* Y4CoSe3 (Pm-3m), (100) surface: RPBE energy of hydrogen adsorption with the revised Perdew–Burke–Ernzerhof (RPBE) functional -0.87 eV, *OH adsorption energy ΔE from RPBE -1.43 eV, E$_{ads}$(H) − E$_{ads}$(OH) (RPBE) 0.56 eV
* Ca$_3$PdN (Pm$\bar{3}$m), (100) surface: r²SCAN+rVV10 surface energy γ 0.83 J/m²
* RhSb$_7$Te$_{16}$F$_{48}$ (P1): r²SCAN+rVV10 total magnetic moment per atom 0.00 μ_B/atom
* wurtzite InAs: hybrid DFT (HSE06) calculated band-gap energy 0.47 eV [experimental value: InAs (wurtzite, P63mc): band gap 0.48 eV (nanostructure, 10 K, polarized photocurrent spectroscopy)]
* HgGa$_2$O$_4$ (Fd$\bar{3}$m): DFT (r2SCAN) average volume per atom 11.8 Å3/atom
* NaSr$_3$RuO$_6$ (R$\bar{3}$c): hybrid DFT (HSE06) calculated min. direct gap 2.93 eV, calculated E$_g$ (with SOC) 2.84 eV
* Ca$_2$Ga$_2$GeO$_7$ (P2$_1$): hybrid DFT (HSE06) average volume per atom 13.6 Å3/atom
* FeNbO$_4$ (I4$_1$md): DFT (r2SCAN) bulk elastic modulus 211 GPa
* Dy$_5$Zn$_3$ (P4/mmm): DFT (r2SCAN) bulk elastic modulus 55 GPa
* Ni$_{16}$Ti$_7$RuO$_{32}$ (P$\bar{4}$3m): hybrid DFT (HSE06) (remark: the magnetic order is undecided) maximum local moment m$_{max}$ 1.71 Bohr magnetons, magnetization 0.16 T, energy by which FM order is favored over the best competing order -5 meV per magnetic atom
* La3BiCu2O8 (Amm2): DFT (r2SCAN) formation energy per atom -2.43 eV atom⁻¹
* Hf4Ru5In (R-3m): DFT (r2SCAN) rigidity modulus 102 GPa, elastic modulus 262 GPa
* zircon-type ScVO$_4$ (I4$_1$/amd): r²SCAN+rVV10 mass density 3.81 g/cm³, energy relative to competing phases -81 meV atom⁻¹, cohesive energy E$_c$ 6.61 eV atom⁻¹ [experimental value: density 3600 kg/m³, or 3.6 g/cm³]
* InSnSb (P3m1): r²SCAN+rVV10 rigidity modulus 24 GPa, elastic modulus 62 GPa
* NbRhGe (Pnma), face: (2 1 0): r²SCAN+rVV10 minimum surface energy among terminations of the (210) plane 2.17 J/m², Φ_(210) (most stable termination) 4.79 eV
* ordered GaAs$_{0.25}$P$_{0.75}$ (P$\bar{4}$3m): HSE06 with spin-orbit coupling where it matters, averaged at 300 K, over all directions HSE06 mean hole effective mass m$_h$* 0.45 m₀
* CsZnP (P6$_3$/mmc): DFT (r2SCAN) rigidity modulus 26 GPa, elastic modulus 65 GPa
* Gd$_2$GeB$_2$O$_8$ (P2$_1$/c): DFT (r2SCAN) mass density 6.38 g/cm³, energy relative to competing phases 107 meV atom⁻¹, cohesive energy E$_c$ 6.48 eV atom⁻¹
* TaOI2 (C2/m): optB86b-vdW formation energy per atom -1.37 eV atom⁻¹
* BaAg$_2$SiS$_4$ (I222): the study of doping limits (r²SCAN, against HSE06's band edges) n-type dopability limit below the conduction-band minimum (CBM) 1.37 eV, p-type pinning energy relative to the VBM -0.94 eV
* BaCu$_2$SiS$_4$ (P3$_1$21): DFT (r2SCAN) effective mass of electrons 0.29 m₀
* Ti$_4$N (Cmmm): DFT (r2SCAN) formation energy per atom -0.84 eV atom⁻¹
* Zr$_2$Co$_{12}$P$_7$ (P$\bar{6}$), (12$\bar{3}$1) surface: RPBE energy of oxygen adsorption with the revised Perdew–Burke–Ernzerhof (RPBE) functional -1.04 eV
* SrMnSb2 (P4/nmm): r²SCAN+rVV10 maximum local moment m$_{max}$ 4.13 Bohr magnetons, magnetization 0.00 T, absolute value of the spin polarization at E$_F$ 0.00 %, energy by which FM order is favored over the best competing order -324 meV per magnetic atom [experimental value: SrMnSb2 (orthorhombic Pnma): ordered moment 3.8 μB (for Mn, neutron diffraction)]
* delafossite AgInO$_2$ (R$\bar{3}$m), (01$\bar{1}$2) surface: r²SCAN+rVV10 electron affinity χ from a semilocal functional 4.89 eV, ionisation energy I at the semilocal level 5.65 eV
* LaSc$_2$N$_3$ (P$\bar{3}$m1), (10$\bar{1}$1) surface: DFT (r2SCAN) surface energy γ 0.86 J/m²
* L10 TiAl, non-spin-polarized: DFT (r2SCAN) formation energy per atom -0.44 eV atom⁻¹ [experimental value: TiAl (P4/mmm): formation enthalpy -72.7 kJ/mol]
* Hg$_3$SeS$_2$ (C2): r²SCAN+rVV10 average volume per atom 24.6 Å3/atom
* GdCoSi (Pnma): DFT (r2SCAN) total magnetic moment per atom 0.00 μ_B/atom
* CeAuGa$_3$ (I4mm): r²SCAN+rVV10 Wulff shape elongation 1.19, Wulff shape flatness 1, area-weighted mean surface energy from the Wulff construction 1.26 J/m², formation energy of a 5 nm nanoparticle -0.465 eV atom⁻¹, sphericity of the equilibrium crystal shape 0.94, area fraction of {001} facets in the Wulff shape 0.0 %
* β-FeP$_4$ (C2/c): DFT (r2SCAN) formation energy per atom -0.35 eV atom⁻¹
* W4GaC2 (Cmcm): DFT (r2SCAN) mass density 15.41 g/cm³, cohesive energy E$_c$ 6.95 eV atom⁻¹, DOS at E$_F$ 0.578 per eV per atom